Simulation summary

SnSiGe2 (P-4m2, #115), (001) biaxial strain, ε = -0.75% by r²SCAN -> volume 25 Å³ per atom
Ga3Al2P2Bi3 (R3m, #160) by GGA-PBEsol -> volume 27 Å³ per atom
AlGaP2 (P-4m2, #115) by TPSS -> volume 21 Å³ per atom
AlAuHf (P-6m2, #187) by DFT-LDA -> volume 17 Å³ per atom
L12 Pd3Fe by r²SCAN -> volume 14 Å³ per atom
HgF2 (mercury(II) fluoride) (Pnma, #62), +3% axial strain in the [100] direction by GGA-PBEsol -> volume 13 Å³ per atom [experiment: unstrained HgF2 (Fm-3m): volume 14.17 Å³/atom (diffraction)]
WZn2MgN4 (I-42m, #121) by DFT-LDA -> volume 12 Å³ per atom
Zn3Cd2O5 (Cm, #8), +1.2% axial strain in the [100] direction by PET-MAD-S 1.6 (machine-learned potential) -> volume 13 Å³ per atom